Compound & Space group & Case & Method & Result & lab value \\
\hline
Cu4GaTaO8 & I-4m2 & - & PET-OMat-S (machine-learned potential) & C$_{44}$ 25.91 GPa & - \\
fcc indium & - & - & DFT-PBE & C$_{44}$ 8.21 GPa; Hill-averaged Poisson ratio 0.458 & In (A6 (tetragonal), I4/mmm): Poisson's ratio = 0.455 \\
HfSr$_2$GeO$_6$ & Fm-3m & - & r²SCAN+rVV10 & C$_{44}$ 114.3 GPa; Hill-averaged Poisson ratio 0.248; longitudinal sound speed in the polycrystalline material 7.002 km/s; transverse sound velocity v$_t$ of the polycrystalline aggregate 4.051 km/s; Debye temperature Θ$_D$ from the average sound velocity 581.3 K & - \\
hexagonal-diamond germanium & P6$_3$/mmc & - & DFT-PBE & C$_{44}$ 35.18 GPa; Hill-averaged Poisson ratio 0.210; H$_V$ (empirical estimate) 6.548 GPa; longitudinal sound speed in the polycrystalline material 4.844 km/s; transverse sound velocity v$_t$ of the polycrystalline aggregate 2.935 km/s; Debye temperature Θ$_D$ from the average sound velocity 335.0 K & Ge (Fd-3m): Poisson's ratio = 0.27 (298 K), Vickers hardness = 8 GPa, longitudinal speed of sound = 5.32 km/s, transverse speed of sound = 3.1 km/s (293 K); Ge (diamond structure, Fd-3m): Debye temperature = 370 K (approximate value) \\
Cd$_4$SeTe$_3$ & P4/mmm & - & PET-OMat-S (machine-learned potential) & C$_{44}$ 18.67 GPa; Hill-averaged Poisson ratio 0.291; longitudinal sound speed in the polycrystalline material 3.324 km/s; transverse sound velocity v$_t$ of the polycrystalline aggregate 1.805 km/s; Debye temperature Θ$_D$ from the average sound velocity 198.3 K & - \\
InSe & P63/mmc & started as wurtzite & PBE+D3 & C$_{44}$ 17.83 GPa; energy relative to the P63/mmc phase 173.8 meV per atom & - \\
InCuLa$_2$ & P4/mmm & - & MACE-MPA-0 (machine-learned potential) & C$_{44}$ 26.48 GPa; Hill-averaged Poisson ratio 0.318; longitudinal sound speed in the polycrystalline material 3.187 km/s; transverse sound velocity v$_t$ of the polycrystalline aggregate 1.646 km/s; Debye temperature Θ$_D$ from the average sound velocity 181.7 K & - \\
In$_3$BiO$_6$ & R3 & - & MACE-MPA-0 (machine-learned potential) & C$_{44}$ 52.12 GPa; Hill-averaged Poisson ratio 0.331; longitudinal sound speed in the polycrystalline material 5.100 km/s; transverse sound velocity v$_t$ of the polycrystalline aggregate 2.566 km/s; Debye temperature Θ$_D$ from the average sound velocity 354.9 K & - \\
ScInN$_2$ & P4/mmm & - & PET-MAD-S 1.6 (machine-learned potential) & C$_{44}$ 134.7 GPa; Hill-averaged Poisson ratio 0.236; longitudinal sound speed in the polycrystalline material 7.469 km/s; transverse sound velocity v$_t$ of the polycrystalline aggregate 4.390 km/s; Debye temperature Θ$_D$ from the average sound velocity 633.1 K & - \\
Ti3Ni3Ge2Si & P-6 & - & MACE-MPA-0 (machine-learned potential) & C$_{44}$ 109.3 GPa; Hill-averaged Poisson ratio 0.294; longitudinal sound speed in the polycrystalline material 6.190 km/s; transverse sound velocity v$_t$ of the polycrystalline aggregate 3.344 km/s; Debye temperature Θ$_D$ from the average sound velocity 463.6 K & - \\
Hg$_5$SeTe$_4$ & R3m & - & Stillinger-Weber (force field) & C$_{44}$ 13.57 GPa & - \\
rock-salt titanium monocarbide & - & - & AM05 & C$_{44}$ 177.8 GPa; Hill-averaged Poisson ratio 0.210; longitudinal sound speed in the polycrystalline material 10.30 km/s; transverse sound velocity v$_t$ of the polycrystalline aggregate 6.240 km/s; Debye temperature Θ$_D$ from the average sound velocity 956.3 K & C44 = 175 GPa (NaCl structure), Poisson's ratio = 0.19, longitudinal speed of sound = 10.12 km/s (ceramic, ultrasonic pulse-echo), transverse speed of sound = 6.1 km/s (ceramic, 96% dense, pulse-echo ultrasonic), Debye temperature = 845 K (calorimetric, per gram-atom basis, average or preferred value, low-temperature heat capacity) \\
Zn$_2$Cd$_2$S$_3$Se & P3m1 & - & Stillinger-Weber (force field) & C$_{44}$ 33.77 GPa; Hill-averaged Poisson ratio 0.280; longitudinal sound speed in the polycrystalline material 5.088 km/s; transverse sound velocity v$_t$ of the polycrystalline aggregate 2.811 km/s; Debye temperature Θ$_D$ from the average sound velocity 328.1 K & - \\
MoSeTe & P-6m2 & - & PET-MAD-S 1.6+D3(BJ) (machine-learned potential) & C$_{44}$ 13.39 GPa; Hill-averaged Poisson ratio 0.191 & - \\
PtCoSi$_4$ & P4/mmm & - & PET-OMat-S (machine-learned potential) & C$_{44}$ 45.57 GPa & - \\
Co$_4$VSi$_{10}$ & I4/mmm & - & MACE-MPA-0 (machine-learned potential) & C$_{44}$ 94.83 GPa & - \\